| Formula | Space group | Case | Functional | Remark | Result | measured |
|---|---|---|---|---|---|---|
| PbCdBr4 | P2/m, no. 10 | - | rev-vdW-DF2 | - | lowest zone-center optical phonon frequency (negative if imaginary) 32.10 cm-1 | - |
| tin(IV) sulfide | Fd-3m, no. 227 | - | DFT-PBE | - | polycrystalline shear modulus in the Voigt-Reuss-Hill approximation 24.58 GPa; isotropic Young's modulus in the Voigt–Reuss–Hill (VRH) scheme 60.30 GPa; C11 59.04 GPa; C12 25.69 GPa; C44 31.87 GPa | - |
| Li7SbO6 | R3, no. 146 | +1.2% shear deformation between [1-100] and [11-20] | RPBE | - | calculated energy band gap 2.9 eV | - |
| GeHf2O6 | C222, no. 21 | under biaxial strain of +2% in the (100) plane, other dimensions fixed | PW91 | doubtful | hole effective mass (harmonic mean over directions) 2.886 m0 | - |
| L10 NiPt | P4/mmm, no. 123 | - | MACE-MPA-0 (machine-learned potential) | without LO-TO splitting | maximum zone-center phonon frequency (no LO-TO splitting) 215 cm-1 | - |
| ordered HfS0.5Se1.5 | P-3m1, no. 164 | +2% (0001) biaxial strain | DFT (LDA) | - | calculated energy band gap 0.4 eV | unstrained HfS0.5Se1.5 (alloy, P-3m1): band gap = 1.35 eV (300 K, optical absorption edge) |
| CrC2 | P6/mmm | on the lattice of CrB2 | DFT-PBE | - | average DOS within approximately ±0.2 eV of the Fermi level 0.527 states/eV per atom; ⟨vF⟩ 4.622 10⁵ m/s; degree of spin polarisation around EF 27.09 %; largest on-site spin moment 2.401 μ_B | - |
| VNBr | Cmmm, no. 65 | same cell size and shape as NbNBr | DFT-PBE | - | average DOS within approximately ±0.2 eV of the Fermi level 0.463 states/eV per atom; degree of spin polarisation around EF 66.30 %; largest on-site spin moment 1.277 μ_B | - |
| ordered Sn0.5Si0.5O2 | Cmmm, no. 65 | +5.4% shear deformation between [100] and [001] | rigid-ion Morse (force field) | without LO-TO splitting | maximum zone-center phonon frequency (no LO-TO splitting) 949 cm-1 | - |
| HfPd5 | F-43m | at 10 GPa | revPBE | - | average DOS within approximately ±0.2 eV of the Fermi level 0.657 states/eV per atom | - |
| Mg2HgIn2Bi | Pm | - | DFT-PBEsol | - | calculated density 7.798 g/cm^3; mean nearest-neighbor separation 3.042 Å; a-axis lattice constant 6.643 Å; cell length b 4.417 Å; unit-cell edge length c 10.01 Å; conventional unit cell angle β 94.34 degrees | - |
| CoNiSb6 | C2/m | -2% biaxial strain in the (001) plane | DFT-PBE | - | a-axis lattice constant 12.70 Å; cell length b 8.995 Å; unit-cell edge length c 9.159 Å; calculated density 7.467 g/cm^3; mean nearest-neighbor separation 2.526 Å; minimum first-shell distance around Sb 2.511 Å | - |